{"compound": "Cu2InSbO6", "space_group": "R3", "method": "GGA-PBEsol", "volume [Å³ per atom]": 11.2}
{"compound": "NiCu₂Sn₄", "space_group": "C2/m", "system": "+1% uniaxial strain parallel to [001]", "method": "r²SCAN+rVV10", "volume [Å³ per atom]": 18.7}
{"compound": "La₂Pt", "space_group": "I4/mcm", "method": "HSE06 hybrid DFT", "volume [Å³ per atom]": 29.7}
{"compound": "LaGeAl", "space_group": "P6₃/mmc", "method": "HSE06 hybrid DFT", "volume [Å³ per atom]": 23.4, "experiment": "LaGeAl (I41md): volume 23.23 Å³/atom (diffraction)"}
{"compound": "MgCd2HgSe4", "space_group": "Amm2", "method": "GGA-PBEsol", "volume [Å³ per atom]": 27.8}
{"compound": "Mg₃STe₂", "space_group": "P-3m1", "method": "GGA-PBEsol", "volume [Å³ per atom]": 22.8}
{"compound": "CoPt3", "space_group": "Pm-3m", "system": "-3% biaxial strain in the (001) plane", "method": "PET-OMat-S (machine-learned potential)", "volume [Å³ per atom]": 14.2, "experiment": "unstrained CoPt3 (Pm-3m): volume 14.06 Å³/atom (diffraction)"}
{"compound": "InVO₄-III", "method": "r²SCAN+rVV10", "volume [Å³ per atom]": 13.3, "experiment": "volume 13.53 Å³/atom (diffraction)"}
{"compound": "NiPd₃O₄", "space_group": "Fmmm", "method": "PET-OMAD-S (machine-learned potential)", "volume [Å³ per atom]": 11.6}
{"compound": "ordered Hf₀.₅Zr₀.₅C", "space_group": "Pmmn", "method": "PET-OMAD-S (machine-learned potential)", "volume [Å³ per atom]": 12.5}
{"compound": "TiPt₂Al", "space_group": "Fm-3m", "method": "AM05", "volume [Å³ per atom]": 14.9}
{"compound": "GeSi2", "space_group": "P3m1", "method": "Tersoff (force field)", "volume [Å³ per atom]": 20.8}
{"compound": "Cd₂Zn₄S₃Se₃", "space_group": "P3m1", "system": "+1% (10-10) biaxial strain", "method": "HSE06 hybrid DFT", "volume [Å³ per atom]": 23.6}
{"compound": "GaAl₂N₂P", "space_group": "P3m1", "system": "-1.5% uniaxial strain parallel to [11-20]", "method": "DFT-LDA", "volume [Å³ per atom]": 13.2}
{"compound": "Al₃W₂Mo", "space_group": "P2/m", "method": "HSE06 hybrid DFT", "volume [Å³ per atom]": 15.4}
{"compound": "TiNH", "space_group": "F-43m", "method": "GGA-PBEsol", "volume [Å³ per atom]": 8.3}
{"compound": "ordered Mg₀.₂₅Zn₁.₇₅Si", "space_group": "P-43m", "method": "r²SCAN+D4", "volume [Å³ per atom]": 16.8}
{"compound": "LiTiPdGa", "space_group": "F-43m", "method": "GGA-PBEsol", "volume [Å³ per atom]": 13.9}
{"compound": "Tl₂CaF₄", "space_group": "I4/mmm", "method": "PET-MAD-S 1.6 (machine-learned potential)", "volume [Å³ per atom]": 19.3}
{"compound": "ZrNbCGa", "space_group": "P-3m1", "method": "r²SCAN+D3(BJ)-ATM", "volume [Å³ per atom]": 15.5}
{"compound": "Ta₃Mo₂", "space_group": "R-3m", "method": "HISS", "volume [Å³ per atom]": 16.8}
{"compound": "Al5P4Sb", "space_group": "I-4m2", "method": "LC-ωPBE", "volume [Å³ per atom]": 21.5}
{"compound": "H", "space_group": "P63/mmc", "method": "sX-LDA", "volume [Å³ per atom]": 7.9}
{"compound": "Zr6WPt", "space_group": "I4/mmm", "system": "at 1.5 GPa", "method": "r2SCAN meta-GGA", "volume [Å³ per atom]": 20.5}
{"compound": "tetragonal GeP", "method": "optB88-vdW", "volume [Å³ per atom]": 19.1, "experiment": "GeP (C2/m): volume 20.75 Å³/atom (90 K, diffraction)"}
{"compound": "2H-BaNiO3", "space_group": "P63/mmc", "method": "PBEsol+U", "volume [Å³ per atom]": 12.9, "experiment": "volume 13.20 Å³/atom (diffraction)"}
{"compound": "rutile NbO2", "space_group": "P42/mnm", "system": "at 2.5 GPa", "method": "r2SCAN meta-GGA", "volume [Å³ per atom]": 11.7, "experiment": "NbO2 (I41/a) at ambient pressure: volume 11.72 Å³/atom (diffraction)"}
{"compound": "Al₃GaN₂AsSb", "space_group": "Pmm2", "method": "PET-MAD-S 1.6 (machine-learned potential)", "volume [Å³ per atom]": 17.7}
{"compound": "TaNiCuAl", "space_group": "F-43m", "method": "PET-OMAD-S (machine-learned potential)", "volume [Å³ per atom]": 13.3}
{"compound": "CuSiAsTe", "space_group": "R3m", "method": "r2SCAN meta-GGA", "volume [Å³ per atom]": 23.4}
{"compound": "La₂ZrScGe₂", "space_group": "Immm", "system": "under 2 GPa", "method": "r2SCAN meta-GGA", "volume [Å³ per atom]": 25.0}
{"compound": "Ga₅N₃As₂", "space_group": "R3m", "system": "under 2.5 GPa", "method": "MACE-MPA-0 (machine-learned potential)", "volume [Å³ per atom]": 15.4}